First-principles data

With PBEsol, we obtain for Mg2C [Fm-3m] a density of 2.528 g/cm³, a mean distance to the nearest neighbour of 2.347 Å, a lattice constant a of 5.421 Å and a mean distance from the Mg site to its 4 nearest neighbours of 2.347 Å. In experiments on it, the density is 2.503 g/cm³ (cubic).

With PBEsol, we obtain for antifluorite Ca₂Si a density of 2.011 g/cm³, a mean distance to the nearest neighbour of 3.073 Å, a lattice constant a of 7.097 Å and a mean distance from the Ca site to its 4 nearest neighbours of 3.073 Å. Experimentally, Ca2Si (Pnma) has a density of 2.12 g/cm³ (X-ray).

With PBEsol, we obtain for ordered BaTe₀.₇₅Se₀.₂₅ [Pm3̄m, No. 221] a density of 5.209 g/cm³, a mean distance to the nearest neighbour of 3.428 Å, a lattice constant a of 6.856 Å, a mean distance from Se to its 6 nearest neighbours of 3.428 Å and a mean distance from Te to its 6 nearest neighbours of 3.428 Å.

Calculations on AgAlTe2 [I-42d] with PBEsol yield a density of 5.414 g/cm³, a mean distance to the nearest neighbour of 2.662 Å, a lattice constant a of 6.284 Å, a lattice constant c of 12.12 Å and a mean distance from Al to its 4 nearest neighbours of 2.634 Å. Experiment gives it a = 6.309, c = 11.85 Å (chalcopyrite, 298 K).

Calculations on SrAu₂Si₂ [I4/mmm, No. 139] with PBEsol yield a density of 9.210 g/cm³, a mean distance to the nearest neighbour of 2.641 Å, a lattice constant a of 4.388 Å, a lattice constant c of 10.07 Å and a mean distance from the Au site to its 4 nearest neighbours of 2.565 Å. In the lab, SrAu2Si2 (I4/mmm) shows a = 4.37, c = 10.14 Å (diffraction).

With r2SCAN, we obtain for NbTaRuC [P6̄m2, No. 187] a density of 11.66 g/cm³, a mean distance to the nearest neighbour of 2.322 Å, a lattice constant a of 3.065 Å, a lattice constant c of 13.55 Å and a mean distance from the Ta site to its 3 nearest neighbours of 2.173 Å.

With PBEsol, we obtain for RbInTe₂ [I4/mcm, No. 140] a density of 5.350 g/cm³, a mean distance to the nearest neighbour of 3.039 Å, a lattice constant a of 8.770 Å, a lattice constant c of 7.353 Å and a mean distance from the Rb site to its 10 nearest neighbours of 3.718 Å.

With r2SCAN, we obtain for AgReO4 [I41/a] a density of 7.154 g/cm³, a lattice constant a of 5.359 Å, a lattice constant c of 11.57 Å and a mean distance from the Ag site to its 8 nearest neighbours of 2.554 Å. Measurements on AgReO4 (I41/a) find a density of 7.05 g/cm³ (298 K) and a = 5.372, c = 11.793 Å (297 K, diffraction).

Calculations on fluorite-type PtAl₂ with PBEsol yield a density of 8.075 g/cm³, a mean distance to the nearest neighbour of 2.553 Å, a lattice constant a of 5.895 Å and a mean distance from the Al site to its 4 nearest neighbours of 2.553 Å. As measured, it has a density of 7.963 g/cm³ (X-ray) and a = 5.91 Å (fluorite, 298 K).

With PBEsol, we obtain for ordered Sr₀.₇₅Ca₀.₂₅Te [Pm3̄m, No. 221] a density of 4.835 g/cm³, a mean distance to the nearest neighbour of 3.268 Å, a lattice constant a of 6.537 Å, a mean distance from Sr to its 6 nearest neighbours of 3.268 Å and a mean distance from Ca to its 6 nearest neighbours of 3.268 Å.

With PBEsol, we obtain for Al₂GaN₃ [I4/mmm, No. 139] a density of 5.277 g/cm³, a mean distance to the nearest neighbour of 2.028 Å, a lattice constant a of 2.906 Å, a lattice constant c of 12.35 Å and a mean distance from the Al site to its 6 nearest neighbours of 2.051 Å.

With PBEsol, we obtain for TaW₃ [P4/mmm, No. 123] a density of 18.90 g/cm³, a mean distance to the nearest neighbour of 2.746 Å, a lattice constant a of 3.178 Å, a lattice constant c of 6.370 Å and a mean distance from the W site to its first shell of neighbours of 2.893 Å.

Calculations on zinc-blende ZnS [F-43m] (+1.2% biaxial strain in the (001) plane) with PBEsol yield a density of 4.187 g/cm³, a mean distance to the nearest neighbour of 2.324 Å, a shortest distance from S to its first shell of neighbours of 2.324 Å and a longest distance from S to its first shell of neighbours of 2.324 Å. As measured, unstrained ZnS (sphalerite, F-43m) has a density of 4.09 g/cm³.

Calculations on Sc2AlC2 [I4/mmm] with r2SCAN yield a density of 3.400 g/cm³, a mean distance to the nearest neighbour of 2.076 Å, a lattice constant a of 3.319 Å, a lattice constant c of 12.50 Å and a mean distance from the Al site to its 2 nearest neighbours of 1.942 Å.

With PBEsol, we obtain for AuPd₂In [P3m1, No. 156] a density of 12.94 g/cm³, a mean distance to the nearest neighbour of 2.744 Å, a lattice constant a of 2.973 Å, a lattice constant c of 8.799 Å and a mean distance from the Pd site to its 12 nearest neighbours of 2.866 Å.

With PBEsol, we obtain for rock-salt NbC a density of 7.909 g/cm³, a mean distance to the nearest neighbour of 2.225 Å, a lattice constant a of 4.450 Å and a mean distance from Nb to its 6 nearest neighbours of 2.225 Å. Experimentally, it has a density of 7.8 g/cm³ (298 K) and a = 4.47 Å (face centered cubic).

With PBEsol, we obtain for Mg₂PI [R3̄m, No. 166] a density of 3.704 g/cm³, a mean distance to the nearest neighbour of 2.730 Å, a lattice constant a of 3.975 Å, a lattice constant c of 20.30 Å and a mean distance from the Mg site to its 3 nearest neighbours of 2.579 Å.

Calculations on Na₂IF [P4/mmm, No. 123] with PBEsol yield a density of 3.150 g/cm³, a mean distance to the nearest neighbour of 2.899 Å, a mean distance from I to its 6 nearest neighbours of 2.935 Å and a mean distance from F to its 6 nearest neighbours of 2.935 Å.

Calculations on cubic perovskite CsCaF₃ with PBEsol yield a density of 4.197 g/cm³, a mean distance to the nearest neighbour of 2.435 Å, a lattice constant a of 4.498 Å and a mean distance from the Ca site to its 6 nearest neighbours of 2.249 Å. In experiments on it, a = 4.522 Å (perovskite).

With PBEsol, we obtain for MoP [I4₁md, No. 109] a density of 7.429 g/cm³, a mean distance to the nearest neighbour of 2.437 Å, a lattice constant a of 3.194 Å, a lattice constant c of 11.12 Å and a mean distance from the Mo site to its 6 nearest neighbours of 2.443 Å. When MoP (P-6m2) is measured, the density is 7.5 g/cm³.

With r2SCAN, we obtain for YSc2GaN4 [Cmmm] a density of 5.366 g/cm³, a mean distance to the nearest neighbour of 2.231 Å, a lattice constant a of 6.338 Å, a lattice constant b of 9.278 Å, a lattice constant c of 3.205 Å and a mean distance from the Ga site to its 6 nearest neighbours of 2.214 Å.

Calculations on NbTiMo₂ [Fm3̄m, No. 225] with PBEsol yield a density of 8.749 g/cm³, a mean distance to the nearest neighbour of 2.737 Å, a lattice constant a of 6.321 Å and a mean distance from the Ti site to its 8 nearest neighbours of 2.737 Å.

With PBEsol, we obtain for zinc-blende AlAs [F-43m] a density of 3.695 g/cm³, a mean distance to the nearest neighbour of 2.459 Å, a lattice constant a of 5.680 Å and a mean distance from the As site to its 4 nearest neighbours of 2.459 Å. When it is measured, the density is 3.79 g/cm³ (298 K) and a = 5.66 Å (zincblende, 291 K).

With r2SCAN, we obtain for CO₂ [I4̄2d, No. 122] a density of 3.199 g/cm³, a mean distance to the nearest neighbour of 1.394 Å, a lattice constant a of 3.920 Å, a lattice constant c of 5.946 Å and a mean distance from the C site to its 4 nearest neighbours of 1.394 Å. In the lab, CO2 (solid, Pa-3) shows a density of 1.565 g/cm³ (193 K).